Simulation summary

| crystal | symmetry | system | theory | remark | result | experimental value |
|---|---|---|---|---|---|---|
| Gd3WO6Cl3 | P63/m | - | r2SCAN meta-GGA | without LO-TO splitting | highest zone-center phonon frequency 796 cm⁻¹ | - |
| Li₃SrMnN₃ | No. 148 | at a temperature of 600 K | r2SCAN meta-GGA | - | lattice thermal conductivity (a) 2.5 W/(m K); lattice thermal conductivity (b) 2.5 W/(m K); lattice thermal conductivity (c) 1.9 W/(m K) | - |
| cubic VN | - | - | r2SCAN meta-GGA | - | zero point swelling 0.64 % of volume; volume at 300 K 9.00 Å³/atom; density at 300 K 5.99 g/cm³; static bulk modulus 264 GPa; bulk modulus at 0 K 257 GPa; bulk modulus at 300 K 255 GPa | volume 8.79 Å³/atom (diffraction), density 6.13 g/cm³ (rock-salt (B1), theoretical density from lattice constant); VN (B1, Fm-3m): bulk modulus 268 GPa (film on MgO substrate) |
| LuPdAs | No. 189 | - | HSE06 + SOC | - | undoped Seebeck coefficient (a, 300 K) -16 μV/K; undoped Seebeck coefficient (a, 600 K) -11 μV/K; undoped Seebeck coefficient (a, 900 K) -8 μV/K; undoped Seebeck coefficient (c, 300 K) 1 μV/K; undoped Seebeck coefficient (c, 600 K) 6 μV/K; undoped Seebeck coefficient (c, 900 K) 6 μV/K | - |
| Mg₃BN₃ | No. 123 | - | r2SCAN meta-GGA | - | highest phonon frequency 1835 cm-1; highest longitudinal phonon frequency at gamma 1835 cm-1; mean phonon frequency 466 cm-1; Debye temperature of the mean phonon frequency 894 K; widest phonon gap 621 cm-1; zero point energy 86.6 meV/atom | - |
| ZrGe₂F₈ | No. 12 | holes | r²SCAN + SOC | - | Seebeck coefficient at 600 K (doping 1e+18 per cm³) 778 μV/K; Seebeck coefficient at 600 K (doping 1e+19 per cm³) 580 μV/K; Seebeck coefficient at 600 K (doping 1e+20 per cm³) 382 μV/K; Seebeck coefficient at 600 K (doping 1e+21 per cm³) 186 μV/K | - |
| YBiO₂S | No. 156 | - | r2SCAN meta-GGA | - | largest Pockels coefficient 9.84 pm/V; largest n3r 165 pm/V; largest n3r over the permittivity along the field 5.81 pm/V | - |
| Ag₂InGaSe₄ | No. 82 | at a temperature of 300 K | r²SCAN+rVV10 | - | cubic forces at classical thermal displacements percent of harmonic 23; four phonon percent of heat carrying phonons scattering 35; tunnelling percent of conductivity 24 | - |
| Na₂HgO₂ | No. 139 | - | r2SCAN meta-GGA | - | electron Frohlich coupling 2.14; electron polaron binding 103 meV; electron polaron mass 1.2 m_e; hole Frohlich coupling 4.03; hole polaron binding 193 meV; hole polaron mass 8.3 m_e | - |
| CsUF6 | R-3 | - | r²SCAN+U and HSE06 | - | highest polar longitudinal frequency 568 cm-1 | - |
| CsNaS | No. 129 | - | r²SCAN+rVV10 | - | rms displacement at 298 K (Cs, c) 0.145 Å; rms displacement at 298 K (Cs, perpendicular to c) 0.151 Å; rms displacement at 298 K (Na, c) 0.142 Å; rms displacement at 298 K (Na, perpendicular to c) 0.132 Å; rms displacement at 298 K (S, c) 0.131 Å; rms displacement at 298 K (S, perpendicular to c) 0.120 Å | - |
| HfSn2 | P6222 | - | r2SCAN meta-GGA | - | percent change of axes for 1 percent of volume (a) 0.37; percent change of axes for 1 percent of volume (c) 0.27 | - |
| Sc₂GaN | No. 166 | - | r2SCAN meta-GGA | - | plasma energy 4.6 eV; root mean square Fermi speed 0.50 ×10⁶ m/s; states of both spins at Fermi level 0.49 per eV per atom; electron phonon coupling lambda 0.51; transport electron phonon coupling 0.66; phonon energy below which half of the transport coupling lies 9.9 meV | - |
| CoTaTe2 | P3m1 | electrons | HSE06 + SOC | - | Seebeck coefficient at 300 K (doping 1e+18 per cm³) -644 μV/K; Seebeck coefficient at 300 K (doping 1e+19 per cm³) -447 μV/K; Seebeck coefficient at 300 K (doping 1e+20 per cm³) -262 μV/K; Seebeck coefficient at 300 K (doping 1e+21 per cm³) -125 μV/K | - |
| ZnIn₂TeS₃ | No. 1 | - | r²SCAN+rVV10 and r²SCAN | - | strongest infrared line 278 cm-1; strongest infrared line's intensity 590 km/mol; total infrared intensity 2030 km/mol; highest polar longitudinal frequency 340 cm-1 | - |
| SrMgSF₂ | No. 99 | - | r2SCAN meta-GGA | signs depend on the cell's orientation | piezoelectric strain coefficient (d15) -4.2 pC/N; piezoelectric strain coefficient (d31) -15.6 pC/N; piezoelectric strain coefficient (d33) 47.8 pC/N | - |
| Cu2InAlTe4 | I-4 | - | r²SCAN and r²SCAN+rVV10 | signs depend on the cell's orientation | Pockels coefficient (r63) -4.41 pm/V; Pockels coefficient (r41) -4.37 pm/V; Pockels coefficient (r13) 0.65 pm/V; Pockels coefficient (r51) 0.62 pm/V | - |
| BaTaF₇ | No. 11 | electron carriers | r²SCAN + SOC | The electrons are so heavy that they may hop rather than move in bands, which the calculation assumes | highest power factor over relaxation time (300 K) 3.0 ×10¹⁰ W/(m K² s); highest power factor over relaxation time (600 K) 2.1 ×10¹⁰ W/(m K² s); highest power factor over relaxation time (900 K) 1.6 ×10¹⁰ W/(m K² s) | - |
| Gd2O2Se | P-3m1 | at 300 K | r2SCAN meta-GGA | - | median free path (heat carriers) 44 nm; median speed (heat carriers) 2.3 km/s; median lifetime (heat carriers) 20 ps | - |
| AgCu₂TaS₄ | No. 111 | - | r2SCAN meta-GGA | - | mean on site force constant (Ag) 54 N/m; mean on site force constant (Cu) 79 N/m; mean on site force constant (Ta) 428 N/m; mean on site force constant (S) 159 N/m | - |
| Ag2SiTe3 | Cc | - | r²SCAN + SOC | The undoped crystal's own electrons and holes change the coefficient by 10 μV/K or more up to 10¹⁸ per cm³ at 600 K and up to 10¹⁹ at 900 K, and the second set's often at heavier doping and lower temperature too. Those values hang on the gap, and on giving electrons and holes the same relaxation time. r2SCAN usually makes a gap too narrow. HSE06 gives these bands a gap of 0.94 eV | undoped conductivity over relaxation time (third, 300 K) 8.7e-06 ×10¹⁸ per Ω m s; undoped conductivity over relaxation time (third, 600 K) 0.0073 ×10¹⁸ per Ω m s; undoped conductivity over relaxation time (third, 900 K) 0.082 ×10¹⁸ per Ω m s | - |
| CdInSbTe | R3m | at 300 K | r²SCAN+rVV10 | - | lattice thermal conductivity within one 100 nm grain (a) 2.9 W/(m K); lattice thermal conductivity within one 100 nm grain (b) 2.9 W/(m K); lattice thermal conductivity within one 100 nm grain (c) 2.4 W/(m K) | - |
| GeMoO₄ | No. 109 | - | r²SCAN+U and HSE06 | signs depend on the cell's orientation | piezoelectric stress coefficient (e15) 0.24 C/m²; piezoelectric stress coefficient (e31) 0.06 C/m²; piezoelectric stress coefficient (e33) -0.23 C/m² | - |
| bixbyite Tm₂O₃ | - | - | r2SCAN meta-GGA | - | mean on site force constant (Tm) 271 N/m; mean on site force constant (O) 184 N/m | - |